Simulation summary

Te4VZr [P-3m1, trigonal], 1/1 superlattice; DFT-LDA; density of states within about 0.4 eV of the Fermi level: 0.669 states/eV per atom; spin polarisation near the Fermi level: 46.52 %; largest spin moment on one atom: 1.270 μB
CrRh3Zn2 [P4/mmm]; PBEsol+DMFT; largest lasting moment of a d shell in the paramagnet: 2.441 μB; largest instantaneous moment of a d shell: 2.994 μB
MgSiZn [Pmmn, orthorhombic], 2/2 superlattice; PET-OMat-S (machine-learned potential); bulk modulus: 58 GPa
AlNaTe2 [P-3m1, trigonal]; LAK; mean electron effective mass: 0.34 m_e
InPbTi4 [C2/m, monoclinic], 2/2 superlattice; DFT (PBEsol); volume: 18 Å³/atom
Cr2Rh5Ru5 [Pmma, orthorhombic], 2/2 superlattice; r2SCAN meta-GGA; density of states within about 0.4 eV of the Fermi level: 1.093 states/eV per atom
CPY10 [R-3m, rhombohedral], 2/2 superlattice; r2SCAN meta-GGA; density of states within about 0.4 eV of the Fermi level: 1.206 states/eV per atom
AgGaSe2 [P-4m2]; r2SCAN meta-GGA; elastic constant C44: 21.31 GPa; Poisson's ratio (Hill average): 0.358; longitudinal speed of sound in a polycrystal: 3.825 km/s; transverse speed of sound in a polycrystal: 1.798 km/s; elastic Debye temperature: 206.5 K; vs measured: AgGaSe2 (chalcopyrite, I-42d): Debye temperature = 156 K
CoGaMnRh [F-43m, cubic]; SOGGA; formation energy: -0.4 eV/atom
K2Na2PoTe [P4/nmm, tetragonal], 2/2 superlattice; HSE06 hybrid DFT; volume: 36 Å³/atom
ScInN2 [Pmn21], 2 + 2 superlattice; r2SCAN meta-GGA; hole mass (harmonic mean over directions): 1.082 m_e; shear modulus (Hill average): 49.19 GPa; Young's modulus (Hill average): 132.4 GPa; Poisson's ratio (Hill average): 0.346; longitudinal speed of sound in a polycrystal: 6.354 km/s; transverse speed of sound in a polycrystal: 3.083 km/s
Mo2Nb3Ta2 [R-3m, rhombohedral]; DFT-LDA (remark: doubtful: it includes the strain energy of another functional's geometry); formation energy: -0.1 eV/atom
Y2InGaC2O2 [P3m1], 1 + 1 superlattice; r2SCAN meta-GGA; formation energy: -1.5 eV/atom
CaNa2Sb2Sr [P-4m2, tetragonal], 1/1 superlattice; vdW-DF; mean electron effective mass: 0.20 m_e
AgAuC4Rb2 [P-4m2, tetragonal], 2/2 superlattice; r2SCAN meta-GGA; mean electron effective mass: 0.36 m_e
CInLu3 [Pm-3m, cubic]; r2SCAN meta-GGA; formation energy: -0.7 eV/atom
KHSO3 [P-1]; DFT (PBEsol) (remark: doubtful); hole mass (harmonic mean over directions): 4.440 m_e
SrInSnH [P3m1]; HSE06 hybrid DFT; volume: 25 Å³/atom
AgCuNi4Pb2 [Pmm2, orthorhombic], 1/1 superlattice; MACE-MPA-0 (machine-learned potential); volume: 15 Å³/atom
CaFeNi3Ru [P6/mmm, hexagonal], 1/1 superlattice; TPSS; density of states within about 0.4 eV of the Fermi level: 1.131 states/eV per atom; spin polarisation near the Fermi level: -36.58 %; largest spin moment on one atom: 2.806 μB
Ag2HfSn4Zr [P4mm, tetragonal]; r2SCAN meta-GGA; density: 9.309 g/cm³; mean distance to the nearest neighbour: 2.921 Å; lattice constant a: 4.172 Å; lattice constant c: 9.841 Å; mean distance from Ag to its 12 nearest neighbours: 3.052 Å
chalcopyrite GeMgSb2; GLLB-SC; mean electron effective mass: 0.07 m_e
Al3CuPt [P2/c, monoclinic], 2/2 superlattice; r2SCAN meta-GGA; mean distance from Cu to its 11 nearest neighbours: 2.641 Å; mean distance from Pt to its 11 nearest neighbours: 2.674 Å
GaO4V [I-4, tetragonal]; SCAN (remark: doubtful); hole mass (harmonic mean over directions): 3.950 m_e
AlV4W [F-43m, cubic]; MACE-MPA-0 (machine-learned potential); formation energy: 0.0 eV/atom
BPt2 [P4/mmm, tetragonal]; HSE06 hybrid DFT; calculated band gap: 0.0 eV
TaMoC2 [P-6m2], 2 + 2 superlattice; PBEsol+DMFT; largest lasting moment of a d shell in the paramagnet: 0.025 μB; largest instantaneous moment of a d shell: 1.708 μB; mass enhancement of the quasiparticles: 1.016
C2Ru [Pmmn, orthorhombic]; TM (remark: doubtful: it relaxed to a cell whose proportions differ from the given one's by over 8%); density of states within about 0.4 eV of the Fermi level: 0.374 states/eV per atom
CoMoRhTa [Pmmm, orthorhombic]; HSE06 hybrid DFT; density of states within about 0.4 eV of the Fermi level: 0.601 states/eV per atom; shear modulus (Hill average): 107.4 GPa; Young's modulus (Hill average): 284.1 GPa; highest zone-centre vibration of the computed cell: 256.6 cm⁻¹; Poisson's ratio (Hill average): 0.323; longitudinal speed of sound in a polycrystal: 5.628 km/s
PtNi3 [P63/mmc]; r2SCAN meta-GGA; formation energy: -0.1 eV/atom
BaOSrTe [P4/nmm, tetragonal], 1/1 superlattice; DFT (PBEsol); mean electron effective mass: 0.34 m_e
alpha-MnSe; rSCAN (remark: not the ground state); volume: 20 Å³/atom; vs measured: volume = 20.66 Å³/atom (diffraction)